Simulation summary

Calculations on 3R-CaGe₂ (space group R-3m, No. 166) with r²SCAN yield a resistivity at 300 K (a) of 66 μΩ cm and a resistivity at 300 K (c) of 36 μΩ cm. Calculations on WSi (space group P4/nmm, No. 129) with r²SCAN yield a resistivity at 300 K (a) of 15 μΩ cm and a resistivity at 300 K (c) of 16 μΩ cm. With r²SCAN, we obtain for SrLaPd₄In₂ (space group P-6m2, No. 187) a resistivity at 300 K (a) of 13 μΩ cm and a resistivity at 300 K (c) of 41 μΩ cm. Calculations on HoPtSi (space group Pnma, No. 62) with r²SCAN yield a resistivity at 300 K (a) of 49 μΩ cm, a resistivity at 300 K (b) of 22 μΩ cm and a resistivity at 300 K (c) of 37 μΩ cm. With PBEsol + SOC, we obtain for HfAg (space group P4/nmm, No. 129) a resistivity at 300 K (a) of 14 μΩ cm and a resistivity at 300 K (c) of 19 μΩ cm. Calculations on ZrNb₂C₂ (space group Immm, No. 71) with r²SCAN yield a resistivity at 300 K (a) of 12 μΩ cm, a resistivity at 300 K (b) of 16 μΩ cm and a resistivity at 300 K (c) of 44 μΩ cm. Calculations on Hf2RhAu3 (space group P4mm) with PBEsol + SOC yield a resistivity at 300 K (a) of 36 μΩ cm and a resistivity at 300 K (c) of 160 μΩ cm. With PBEsol + SOC, we obtain for SrAu₂Al₅ (space group Immm, No. 71) a resistivity at 300 K (a) of 14 μΩ cm, a resistivity at 300 K (b) of 24 μΩ cm and a resistivity at 300 K (c) of 23 μΩ cm. Calculations on ordered Ba₀.₅Sr₀.₅Si (space group Amm2, No. 38) with r²SCAN yield a resistivity at 300 K (a) of 28 μΩ cm, a resistivity at 300 K (b) of 63 μΩ cm and a resistivity at 300 K (c) of 160 μΩ cm. Calculations on Zr₆Bi₂P (space group P-62m, No. 189) with r²SCAN yield a resistivity at 300 K (a) of 180 μΩ cm and a resistivity at 300 K (c) of 93 μΩ cm. With r²SCAN, we obtain for Zr₄Al₁₁Ge (space group Pmmm, No. 47) a resistivity at 300 K (a) of 14 μΩ cm, a resistivity at 300 K (b) of 15 μΩ cm and a resistivity at 300 K (c) of 34 μΩ cm. With r²SCAN, we obtain for TiNi2Cu (space group Pmmn) a resistivity at 300 K (a) of 10 μΩ cm, a resistivity at 300 K (b) of 12 μΩ cm and a resistivity at 300 K (c) of 28 μΩ cm. With r²SCAN, we obtain for Ti₈CuAg₃ (space group P4/mmm, No. 123) a resistivity at 300 K (a) of 32 μΩ cm and a resistivity at 300 K (c) of 61 μΩ cm. With r²SCAN, we obtain for TiCoGa₅ (space group P4/mmm, No. 123) a resistivity at 300 K (a) of 16 μΩ cm and a resistivity at 300 K (c) of 29 μΩ cm. Calculations on Ba₂IrCu (space group R3m, No. 160) with r²SCAN yield a resistivity at 300 K (a) of 28 μΩ cm and a resistivity at 300 K (c) of 15 μΩ cm. With r²SCAN, we obtain for Sc₃SiS₂ (space group Immm, No. 71) a resistivity at 300 K (a) of 18 μΩ cm, a resistivity at 300 K (b) of 16 μΩ cm and a resistivity at 300 K (c) of 18 μΩ cm. Calculations on YMn2Si2 (space group I4/mmm) with PBEsol yield a resistivity at 300 K (a) of 32 μΩ cm and a resistivity at 300 K (c) of 26 μΩ cm. Calculations on In₃SbTe₂ (space group Immm, No. 71) with r²SCAN yield a resistivity at 300 K (a) of 18 μΩ cm, a resistivity at 300 K (b) of 16 μΩ cm and a resistivity at 300 K (c) of 20 μΩ cm. Calculations on D022 HfGa3 (space group I4/mmm) with r²SCAN yield a resistivity at 300 K (a) of 11 μΩ cm and a resistivity at 300 K (c) of 12 μΩ cm. Calculations on beta-Sn (space group I4₁/amd, No. 141) with PBEsol + SOC yield a resistivity at 300 K (a) of 9.0 μΩ cm and a resistivity at 300 K (c) of 14 μΩ cm. Measurements on it find a resistivity of 9.9 μΩ cm (tetragonal, single crystal, in the basal plane, 293 K) and a resistivity of 13.1 μΩ cm (single crystal, along c, at standard temperature). Calculations on Ca₄PtGa₃ (space group Pmm2, No. 25) with PBEsol + SOC yield a resistivity at 300 K (a) of 36 μΩ cm, a resistivity at 300 K (b) of 38 μΩ cm and a resistivity at 300 K (c) of 120 μΩ cm. With PBEsol, we obtain for Fe₈Ir (space group I4/mmm, No. 139) a resistivity at 300 K (a) of 11 μΩ cm and a resistivity at 300 K (c) of 12 μΩ cm. With r²SCAN, we obtain for Sc₅GeS₄ (space group I4/m, No. 87) a resistivity at 300 K (a) of 25 μΩ cm and a resistivity at 300 K (c) of 24 μΩ cm. With PBEsol, we obtain for rock-salt PuBi a resistivity at 300 K (a) of 39 μΩ cm and a resistivity at 300 K (c) of 230 μΩ cm. Calculations on TiTaC₂ (space group P4/mmm, No. 123) with r²SCAN yield a resistivity at 300 K (a) of 15 μΩ cm and a resistivity at 300 K (c) of 14 μΩ cm. Calculations on Pd₂AgZn (space group P4/mmm, No. 123) with r²SCAN yield a resistivity at 300 K (a) of 2.7 μΩ cm and a resistivity at 300 K (c) of 2.9 μΩ cm. Calculations on BaPt₃Cu₂ (space group P6/mmm, No. 191) with r²SCAN yield a resistivity at 300 K (a) of 20 μΩ cm and a resistivity at 300 K (c) of 16 μΩ cm. With r²SCAN, we obtain for Y2HfN3 (space group Immm) a resistivity at 300 K (a) of 16 μΩ cm, a resistivity at 300 K (b) of 16 μΩ cm and a resistivity at 300 K (c) of 16 μΩ cm. Calculations on PrNi₂B₂C (space group I4/mmm, No. 139) with r²SCAN yield a resistivity at 300 K (a) of 14 μΩ cm and a resistivity at 300 K (c) of 24 μΩ cm. Experiment gives it a resistivity of 33 μΩ cm (single crystal, in the basal plane, 295 K, dc four-probe). Calculations on SrPtSi₃ (space group I4mm, No. 107) with r²SCAN yield a resistivity at 300 K (a) of 21 μΩ cm and a resistivity at 300 K (c) of 30 μΩ cm. Calculations on α-Hf with r²SCAN yield a resistivity at 300 K (a) of 29 μΩ cm and a resistivity at 300 K (c) of 27 μΩ cm. In experiments on Hf (P63/mmc), the resistivity is 32 μΩ cm (hexagonal, single crystal, in the basal plane, 273 K) and the resistivity is 32.7 μΩ cm (hexagonal, single crystal, along c, 273 K). With r²SCAN, we obtain for SrCo2Al9 (space group P6/mmm) a resistivity at 300 K (a) of 16 μΩ cm and a resistivity at 300 K (c) of 8.1 μΩ cm.